* monoclinic Ge7Si in P21/m, no. 11, neutral silicon vacancy (VSi), 64-site supercell, μ_Ge at the Ge-rich limit: r²SCAN+SOC (remark: doubtful: it includes the strain energy of another functional's geometry) formation energy E_f 2.9 eV
* Sc4Pt2AuAg in R-3m: r²SCAN formation energy -1.0 eV per atom
* trigonal C2HfZr in P-3m1, no. 164, neutral zirconium self-interstitial (Zr_i), calculated in a cell of 36 atoms: HSE06 density of electronic states g(E) within roughly 0.4 eV on either side of the Fermi level 0.163 states/eV per atom
* rhombohedral H6NiSr in R-3m, no. 166: PBEsol (remark: without LO-TO splitting) highest Γ-point phonon frequency 1991 cm-1
* calcium metagermanate wollastonite, cadmium substituting for germanium (CdGe) (site 2 of 3), 1 out of 6: HSE06 (remark: doubtful) theoretical largest gap near E_F 2.102 eV
* tetragonal PdPt3S4 in P42/m, no. 84, phosphorus substituting for sulfur (PS), 1 out of 16: B1WC theoretical largest gap near E_F 0.813 eV, theoretical energy gap between occupied and unoccupied states 0.000 eV
* CoGe in Pnma, (001) surface, 9.1 Å film: r²SCAN surface energy 2.0 J m-2
* triclinic BrCl3Fr in P1, no. 1, neutral chlorine vacancy (VCl) (site 1 of 6), 30-atom supercell, referenced to the pure elements: r²SCAN formation energy E_f 1.1 eV
* (11-20)-oriented trigonal AsCaMg2Sb surface in P3m1, no. 156, 11.2 Å thick film: r²SCAN ionization potential 4.6 eV
* tetragonal Ge4La2Pd3Zn in P-4m2, no. 115, neutral zinc self-interstitial (Zn_i), 30-atom supercell, referenced to the pure elements: PET-MAD-S 1.6 (machine-learned potential) formation energy E_f 1.8 eV
* (001)-oriented cubic Se8SiTa4 surface in F-43m, no. 216, 5.2 Å thick film: r²SCAN+SOC surface energy 0.3 J m-2
* K2PdS2 in Pbam, (100) surface, 13.6 Å film: LDA ionization potential 3.8 eV
* (001)-oriented orthorhombic GePt2Y surface in Pnma, no. 62, 8.3 Å thick film: r²SCAN surface energy 1.4 J m-2
* (0001)-oriented trigonal Al2Ni2Zn surface in P-3m1, no. 164, 14.6 Å thick film: PET-OMat-S (machine-learned potential) surface energy 1.6 J m-2
* tetragonal Co2HfSi2 in I4/mmm, no. 139, gallium substituting for cobalt (GaCo), 1 out of 10: HISS density of electronic states g(E) within roughly 0.4 eV on either side of the Fermi level 0.282 states/eV per atom
* AlCu4Sc5, thin (101)-oriented layer, approximately 13 Å thick, {510} in cubic notation, with palladium replacing the outermost copper: PBEsol nearest-neighbor distance averaged over all atoms 2.713 Å, z_max − z_min of the atomic positions 11.73 Å, nearest-neighbor distance between a substituted site and the rest of the film 2.637 Å
* cubic neptunium monoselenide in Fm-3m, no. 225: HSE06 density of electronic states g(E) within roughly 0.2 eV on either side of the Fermi level 1.020 states/eV per atom, spin polarisation near the Fermi level 59.22 %, largest on-site spin moment 3.603 Bohr magnetons; vs measured: ordered moment 1.3 μB (for Np)
* (100)-oriented tetragonal Ce2MgNi2 surface in P4/mbm, no. 127, 11.2 Å thick film: r²SCAN (remark: doubtful: the cell isn't fully relaxed) vacuum work function 2.6 eV
* tetragonal Ga4ScV2 in I4/mmm, no. 139, neutral gallium vacancy (Vac_Ga), calculated in a cell of 28 atoms: r²SCAN density of electronic states g(E) within roughly 0.4 eV on either side of the Fermi level 0.616 states/eV per atom
* rhombohedral C5Hf2Nb2V in R-3m, no. 166, neutral vanadium vacancy (Vac_V), 40-atom supercell, referenced to the pure elements: PET-OMAD-S (machine-learned potential) formation energy E_f 5.2 eV
* cubic HfNiPtZn in F-43m, no. 216: WC density of electronic states g(E) within roughly 0.4 eV on either side of the Fermi level 0.591 states/eV per atom
* monoclinic Ge3O8Sn in C2, no. 5, indium substituting for germanium (InGe) (site 2 of 2), 1 out of 6: r²SCAN0 total spin magnetic moment of the cell 1 Bohr magnetons
* (11-20)-oriented trigonal AuBiCuIn surface in P3m1, no. 156, 8.7 Å thick film: r²SCAN surface energy 0.7 J m-2
* triclinic GeO12Si3Zn4 in P-1, no. 2: PBEsol static ε_r 22